Simulation summary

* rhombohedral barium titanate: r²SCAN static k value 38.7 [lab value: static permittivity = 500 (trigonal perovskite, 173 to 203 K, approximate, below 100 MHz)]
* titanium tetrachloride (P2/c): PBE+D3(BJ) static k value 7.1
* LiGaMo$_{2}$O$_{8}$ (P$\bar{1}$), (010) plane strained biaxially by -2.4%: r²SCAN static k value 10.0
* lithium hexafluorozirconate (P$\bar{3}$1m), (0001) plane strained biaxially by +0.5%: GGA-PBEsol static k value 9.8
* aluminum nitride (F$\bar{4}$3m), (001) plane strained biaxially by -1.6%: GGA-PBEsol static k value 8.4 [lab value: AlN (F-43m): static permittivity = 8.07 (film, from the ellipsometric dielectric function)]
* InGa2P3 (P3m1), +1.5% biaxial strain in the (0001) plane, other dimensions held: GGA-PBEsol (remark: doubtful) static k value 14.3
* tetragonal Sr$_{2}$ZnMoO$_{6}$: GGA-PBEsol static k value 34.7
* GaAl$_{2}$PAs$_{2}$ (I$\bar{4}$m2): GGA-PBE static k value 12.5
* ordered Sc$_{0.5}$Al$_{0.5}$N (R$\bar{3}$m): GGA-PBE static k value 33.8
* BaCaOS (R3m): GGA-PBE static k value 22.4
* Cd$_{2}$ZnS$_{2}$Se (Imm2), (010) plane strained biaxially by -0.8%: GGA-PBE (remark: doubtful) static k value 10.6
* HfO2 (Pca21): GGA-PBEsol static k value 21.4 [lab value: HfO2 (orthorhombic ferroelectric, Pca21): static permittivity = 30 (approximate value, polycrystalline film)]